Experiment gives SrC2 (I4/mmm) a highest zone-centre phonon of 1847 cm⁻¹ (powder, Raman). At the PBEsol level, SrC2-II (C2/c) (remark: without LO-TO splitting) shows a highest Γ-point phonon frequency of 1885 cm^-1.
At the optB88-vdW level, TiHfN2 (#187) (remark: without LO-TO splitting) shows a highest Γ-point phonon frequency of 660 cm^-1.
Measurements on CdTe (F-43m) find a highest zone-centre phonon of 141 cm⁻¹ (Raman scattering). According to r2SCAN, cadmium telluride (remark: without LO-TO splitting) has a highest Γ-point phonon frequency of 137 cm^-1.
At the PBEsol level, half-Heusler yttrium platinum bismuthide (remark: without LO-TO splitting) shows a highest Γ-point phonon frequency of 164 cm^-1.